First-principles data

crystal & symmetry & case & theory & remark & result & observed \\
\hline
Ba2TiTaO6 & P4/mmm & on the lattice of Ba2HfTaO6 & LAK & - & total magnetic moment per atom 0.08 μB/atom & - \\
Mn$_{2}$GaAl$_{2}$Si & P4mm & - & PET-OMat-S (machine-learned potential) & - & ΔH$_{f}$ -0.25 eV atom⁻¹ & - \\
SnGeO$_{2}$S$_{2}$ & Cmmm & at 16 GPa & MACE-MPA-0 (machine-learned potential) & - & cell volume per atom 14.0 Å^3/atom & - \\
CdHg2S3 & Cm & - & PET-OMAD-S (machine-learned potential) & - & lowest q = 0 optical phonon frequency ν$_{opt}$ (minus sign if imaginary) 22.82 cm-1 & - \\
Al$_{2}$CS & R3m & -0.5% uniaxial strain along [1-100] & PET-OMAD-S (machine-learned potential) & without LO-TO splitting & highest phonon wavenumber at q = 0 (without LO–TO splitting) 727 cm-1 & - \\
Cd$_{2}$ZnS$_{2}$Se & Imm2 & - & Stillinger-Weber (force field) & - & cell volume per atom 24.1 Å^3/atom & - \\
NiCuAl$_{3}$ & P3m1 & at 5 GPa & PET-OMat-S (machine-learned potential) & - & cell volume per atom 13.7 Å^3/atom & - \\
Ca$_{2}$ZnN$_{2}$ & I4/mmm & +1.2% uniaxial strain along [110] & DFT (PBE) & doubtful & average ε$_{∞}$ 6.300; orientationally averaged refractive index in the long-wavelength limit 2.510 & - \\
WMoS$_{4}$ & - & ultrathin sheet & GFN1-xTB (tight binding) & - & lowest q = 0 optical phonon frequency ν$_{opt}$ (minus sign if imaginary) 116.3 cm-1 & - \\
GeBi3SbTe7 & P3m1 & - & rVV10 & - & reciprocal of the direction-averaged inverse hole effective mass 0.085 m₀ & - \\
In$_{2}$GaAlO$_{6}$ & R3 & - & r2SCAN meta-GGA & - & theoretical energy gap 2.87 eV & - \\
NbTi$_{2}$Si$_{6}$ & C222 & - & rev-vdW-DF2 & doubtful: it includes the strain energy of another functional's geometry & ΔH$_{f}$ -0.55 eV atom⁻¹ & - \\
Ta2TiVC4 & C2/m & +1.2% uniaxial strain along [010] & optB86b-vdW & - & N(E) within ~0.2 eV of E$_{F}$ 0.422 states/eV per atom & - \\
cubic BaZrO3 & Pm-3m & started as Pm-3m & DFT (PBEsol) & - & theoretical energy gap 3.17 eV & band gap 5.0 eV (perovskite, powder, optical spectroscopy) \\
Co$_{2}$Ni$_{2}$Pd & R$\bar{3}$m & - & PET-OMat-S (machine-learned potential) & without LO-TO splitting & highest phonon wavenumber at q = 0 (without LO–TO splitting) 282 cm-1 & - \\
W4S5Se3 & Pm & Pm order with 35% unlike pairs & GFN1-xTB (tight binding) & - & theoretical energy gap 1.45 eV & - \\
Fe$_{2}$Ni$_{4}$GeSi & P4/mmm & +2% biaxial strain in the (001) plane, other dimensions held & DFT-LDA & - & average nearest-neighbor distance 2.472 angstrom; minimum first-shell coordination distance d$_{min}$ of Fe 2.456 angstrom; distance from iron to the furthest atom in its first coordination sphere 2.525 angstrom & - \\
MgZn$_{3}$O$_{4}$ & Amm2 & -1% uniaxial strain along [010] & CHGNet 0.3.0 (machine-learned potential) & - & cell volume per atom 12.9 Å^3/atom & - \\
CoPd & Cmmm & +2% uniaxial strain along [001], other dimensions held & DFT (PBEsol) & - & N(E) within ~0.2 eV of E$_{F}$ 1.017 states/eV per atom; spin polarization near the Fermi level -74.57 %; largest atomic spin magnetic moment 1.908 Bohr magnetons; energy difference ΔE with respect to the unstrained lattice 4.193 meV/atom; uniaxial normal stress (compression negative) 5.243 GPa & unstrained CoPd (alloy, Fm-3m): ordered moment 2 μB (for Co, neutron diffuse scattering) \\
In$_{2}$Al$_{2}$GaSb$_{5}$ & C2 & - & DFT (PBE) & - & theoretical energy gap 0.21 eV & - \\
zincite (zinc oxide) & - & - & DFT (PBE) & without LO-TO splitting & highest phonon wavenumber at q = 0 (without LO–TO splitting) 509 cm-1 & highest zone-centre phonon 551.7 cm⁻¹ (single crystal, 10 K, inelastic neutron scattering) \\
NaAg$_{3}$I$_{4}$ & P$\bar{4}$3m & +0.75% biaxial strain in the (001) plane & DFT (PBE) & - & theoretical smallest valence-to-conduction band gap at the same k-point 1.790 eV & - \\
tetracobalt nitride & P$\bar{4}$3m & - & DFT (PBEsol) & - & total magnetic moment per atom 0.70 μB/atom & - \\
Mg3CdZn2S6 & Pm & - & HSE06@PBE & - & theoretical smallest valence-to-conduction band gap at the same k-point 3.218 eV & - \\
Mg$_{4}$CdHgAs$_{4}$ & Pm & - & HSE06@PBE & - & theoretical smallest valence-to-conduction band gap at the same k-point 0.648 eV & - \\
Sr2MgB2Se6 & C2/m & - & DFT (PBEsol) & - & effective mass of electrons 0.58 m₀ & - \\
HgBr2 & P42/nmc & -3% biaxial strain in the (001) plane & GW (G0W0@PBE) & - & theoretical smallest valence-to-conduction band gap at the same k-point 2.463 eV & unstrained HgBr2 (Cmc21): band gap 3.6 eV (diffuse reflectance) \\
β-H$_{2}$CdO$_{2}$ & - & -1% uniaxial strain along [0001] & MACE-MPA-0+D3(BJ) (machine-learned potential) & - & energy difference ΔE with respect to the unstrained lattice 0.165 meV/atom; uniaxial normal stress (compression negative) -0.534 GPa & - \\
SrMg$_{2}$CO & P3m1 & - & HSE06 hybrid DFT & - & theoretical energy gap 0.23 eV & - \\
WMo$_{3}$Se$_{8}$ & P$\bar{6}$m2 & +0.5% uniaxial strain along [1-100] & PBE+D3(BJ) & - & average lateral strain -0.090 % & - \\
wurtzite SiGe & P6$_{3}$mc & - & AM05 & - & ΔH$_{f}$ 0.03 eV atom⁻¹ & - \\
orthorhombic perovskite scandium aluminate & - & -1.5% biaxial strain in the (010) plane & rigid-ion Morse (force field) & - & cell volume per atom 9.4 Å^3/atom & unstrained ScAlO3 (Pnma): volume 9.30 Å³/atom (diffraction) \\